Simulation summary

β-Ag2HgI4 / r2SCAN+rVV10 / V/N 36.3 Å³ per atom; vs expt.: volume 36.01 Å³/atom (diffraction)
PbBi2Se4 [R-3m, #166] / r2SCAN+rVV10 / potential well depth ΔE of the polar state 0.0 meV per atom / energy barrier for polarization reversal 0.0 meV per atom